Substitutional Zr on the Sn site (site 1 of 2) in SnS2 (tin(IV) sulfide) in R-3m (substitution level 1/12) was studied in rVV10, where its theoretical width of the largest electronic gap close to EF equals 0.412 eV and its theoretical electronic gap between occupied and empty levels equals 0.412 eV. Measurements on SnS2 (P-3m1) find a band gap of 2.2 eV (n-type).
Substitutional As on the P site in FePO4 (ferric phosphate) in C2 (substitution level 1/4) was studied in HSE06, where its theoretical width of the largest electronic gap close to EF equals 4.369 eV, its theoretical electronic gap between occupied and empty levels equals 4.369 eV, its total spin moment per cell equals 0.000 μB and its largest single-site spin moment (m_max) equals 4.190 μB.
Within HSE06, Gd substituting for Sc in wolframite-type ScTaO4 in P2/c (1 in 4) is found to have a theoretical width of the largest electronic gap close to EF of 5.759 eV, a theoretical electronic gap between occupied and empty levels of 5.759 eV, a total spin moment per cell of 7 μB and a largest single-site spin moment (m_max) of 6.837 μB.
Within r2SCAN, a neutral N vacancy (next to 1 Sc and 5 Y) in Y3Sc2GaN6 in Cm (36-atom cell) is found to have a theoretical width of the largest electronic gap close to EF of 1.011 eV and a theoretical electronic gap between occupied and empty levels of 0.000 eV.
Within DSH, CdCr2SnO6 in R3 is found to have a theoretical width of the largest electronic gap close to EF of 4.266 eV, a theoretical electronic gap between occupied and empty levels of 4.266 eV and a largest single-site spin moment (m_max) of 2.956 μB.
Within HSE06, substitutional Ga on the Al site in AgAlSSe in I212121 (substitution level 1/8) is found to have a theoretical width of the largest electronic gap close to EF of 2.591 eV and a theoretical electronic gap between occupied and empty levels of 2.591 eV.
Within r2SCAN, MgTiSiO5 in P1 is found to have a theoretical width of the largest electronic gap close to EF of 3.300 eV and a theoretical electronic gap between occupied and empty levels of 3.300 eV.
Substitutional Te on the Se site (site 2 of 3) in Pb7S4Se3 in P1 (substitution level 1/6) was studied in HSE06, where its theoretical width of the largest electronic gap close to EF equals 0.694 eV and its theoretical electronic gap between occupied and empty levels equals 0.694 eV.
Neutral interstitial Al in ordered In0.5Al0.5P0.25As0.75 in Amm2 (calculated in a cell of 32 atoms) was studied in optB86b-vdW (remark: doubtful), where its theoretical width of the largest electronic gap close to EF equals 0.220 eV.
Within HSE06, a neutral Al antisite on the Ga site (site 2 of 3) in Ga3Al3PSb5 in Pmm2 (calculated in a cell of 24 atoms) is found to have a theoretical width of the largest electronic gap close to EF of 1.067 eV and a theoretical electronic gap between occupied and empty levels of 1.067 eV.
Cd3ZnSSe3 in Pm was studied in optB88-vdW, where its theoretical width of the largest electronic gap close to EF equals 0.541 eV and its theoretical electronic gap between occupied and empty levels equals 0.541 eV.
Within HSE06, substitutional Na on the Cu site (site 2 of 2) in kesterite-type CZTSe (substitution level 1/10) is found to have a theoretical width of the largest electronic gap close to EF of 0.985 eV and a theoretical electronic gap between occupied and empty levels of 0.985 eV. In the lab, undoped Cu2ZnSnSe4 (kesterite, I-4) shows a band gap of 1.0 eV (approximate value).
Substitutional Rh on the Ca site in CaAl2O4 (monocalcium aluminate) in P21/m (substitution level 1/4) was studied in HISS, where its theoretical width of the largest electronic gap close to EF equals 4.763 eV, its theoretical electronic gap between occupied and empty levels equals 4.763 eV, its total spin moment per cell equals 3 μB and its largest single-site spin moment (m_max) equals 2.437 μB.
Within LDA, a neutral Al-site vacancy in BaAlBO3F2 in P63/m (calculated in a cell of 48 atoms) is found to have a theoretical width of the largest electronic gap close to EF of 5.659 eV and a theoretical electronic gap between occupied and empty levels of 0.148 eV. As measured, undoped BaAlBO3F2 (P-62c) has an optical gap of 7.52 eV (UV absorption edge).
Within HSE06, Ga substituting for Ge (site 1 of 3) in Ge5Si7 in P2 (1 in 10) is found to have a theoretical width of the largest electronic gap close to EF of 0.834 eV and a theoretical electronic gap between occupied and empty levels of 0.000 eV.
Within HSE06, a neutral Te-site vacancy (site 1 of 6) in ordered Cd0.625Zn0.375Se0.25Te0.75 in R3m (calculated in a cell of 48 atoms) is found to have a theoretical width of the largest electronic gap close to EF of 1.052 eV and a theoretical electronic gap between occupied and empty levels of 1.052 eV.
Within HSE12, Cr2Si2O7 in C2/m (remark: not the ground state) is found to have a theoretical width of the largest electronic gap close to EF of 4.937 eV, a theoretical electronic gap between occupied and empty levels of 4.937 eV and a largest single-site spin moment (m_max) of 2.643 μB.
ScZn3InO6 in R3m was studied in HSE06, where its theoretical width of the largest electronic gap close to EF equals 3.043 eV and its theoretical electronic gap between occupied and empty levels equals 3.043 eV.
A neutral O-site vacancy (site 4 of 4) in CdZn6O7 in Imm2 (calculated in a cell of 28 atoms) was studied in vdW-DF2, where its theoretical width of the largest electronic gap close to EF equals 0.898 eV and its theoretical electronic gap between occupied and empty levels equals 0.898 eV.
A neutral F-site vacancy (site 3 of 3) in TiGaF5 in C2/c (calculated in a cell of 28 atoms) was studied in MS-PBEl, where its theoretical width of the largest electronic gap close to EF equals 1.746 eV and its theoretical electronic gap between occupied and empty levels equals 0.048 eV.
Within DD-r²SCANH, Ga substituting for Si (site 2 of 2) in GeSi2N4 in P21/m (25% Ga) is found to have a theoretical width of the largest electronic gap close to EF of 4.333 eV and a theoretical electronic gap between occupied and empty levels of 0.000 eV.
Within HSE06, substitutional S on the Cl site in ordered AgCl0.5Br0.5 in I-42d (substitution level 1/8) is found to have a theoretical width of the largest electronic gap close to EF of 1.714 eV and a theoretical electronic gap between occupied and empty levels of 0.000 eV.
Within sX-LDA, substitutional O on the F site in fluorite calcium fluoride (x_O = 6.25%) (remark: doubtful) is found to have a theoretical width of the largest electronic gap close to EF of 4.062 eV. In experiments on undoped CaF2 (Fm-3m), the band gap is 12.0 eV (298 K).
A neutral Se vacancy (site 5 of 7) in Cd6Zn2SSe7 in P3m1 (48-atom cell) was studied in DD-r²SCANH, where its theoretical width of the largest electronic gap close to EF equals 1.931 eV and its theoretical electronic gap between occupied and empty levels equals 1.931 eV.